DFT results

| Formula | Symmetry | Case | Functional | Remark | Result | experiment |
|---|---|---|---|---|---|---|
| niobium disulphide (NbS2) | R-3m, No. 166 | +3% uniaxial strain along [1-100] | rVV10 | - | average volume per atom 20.8 Å^3/atom | - |
| Zr2Te | Cmcm, No. 63 | +1.5% biaxial strain in the (010) plane | r2SCAN | - | average volume per atom 22.8 Å^3/atom | - |
| In3LuC3 | P6_3/mmc, No. 194 | - | HISS | - | calculated Eg 1.52 eV | - |
| Al3InPAs3 | Pmm2, No. 25 | - | HSE06 | - | calculated Eg 1.91 eV | - |
| Sn2CoFe4 | R-3m, No. 166 | - | LAK | - | electronic DOS in a window of about ±0.2 eV centered on the Fermi energy 0.394 states/eV per atom; spin polarisation near the Fermi level -35.22 %; largest atomic spin magnetic moment 2.917 Bohr magnetons | - |
| Cu2Pd3W | P4/mmm, No. 123 | -2% biaxial strain in the (001) plane | r2SCAN | - | a 2.719 angstrom; lattice constant c 11.11 angstrom; ρ 12.74 g/cm³; nearest-neighbor distance averaged over all atoms 2.642 angstrom; smallest first-neighbour distance of palladium 2.607 angstrom; distance from palladium to the furthest atom in its first coordination sphere 2.747 angstrom | - |
| Ti4CoCu3 | I4mm | -0.8% biaxial strain in the (001) plane | SevenNet-l3i5 (machine-learned potential) | - | average volume per atom 14.0 Å^3/atom | - |
| Pb4SnSTe4 | I4/mmm | - | PET-OMAD-S (machine-learned potential) | - | min. optical phonon freq. at Γ (imag. as negative) -122.7 1/cm | - |
| GaSc5Te4 | I4/m, No. 87 | at 0.5 GPa | BEEF-vdW | - | electronic DOS in a window of about ±0.2 eV centered on the Fermi energy 0.552 states/eV per atom | - |
| Ni3LuSi2 | P6/mmm, No. 191 | +1% biaxial strain in the (0001) plane | r2SCAN | - | electronic DOS in a window of about ±0.2 eV centered on the Fermi energy 0.588 states/eV per atom; strain energy Es 2.330 meV/atom; mean in-plane normal stress in the tension-positive convention 2.892 GPa | - |
| C20H10N4S2 | P-1 | at 3 GPa | HSE06+D3(BJ) | - | calculated Eg 0.96 eV | - |
| Ta2GeSeTe | P3m1 | - | r2SCAN+D3(BJ) | - | ρ 9.590 g/cm³; nearest-neighbor distance averaged over all atoms 2.621 angstrom; a 3.684 angstrom; lattice constant c 9.446 angstrom; mean distance d_avg of the 6 nearest atoms from the Ge site 2.546 angstrom | - |
| antipolar orthorhombic zirconium oxide | - | -0.8% biaxial strain in the (001) plane | r2SCAN | - | directionally averaged hole effective mass (harmonic mean) 2.154 mₑ; strain energy Es 1.960 meV/atom; mean in-plane normal stress in the tension-positive convention -3.136 GPa | - |
| B3 magnesium telluride | - | -1.5% uniaxial strain along [111] | PBEsol | - | average volume per atom 33.1 Å^3/atom | unstrained MgTe (P63mc): volume = 33.00 Å³/atom (diffraction) |
| C2H12Ga2N2 | P2_1/c, No. 14 | +2.25% shear strain between [001] and [010] | LDA | - | calculated lowest direct bandgap 4.504 eV | - |
| Sr6TeS4Se | C2/m, No. 12 | at 0.5 GPa | SCAN+rVV10 | doubtful | electron effective mass m* 0.40 mₑ | - |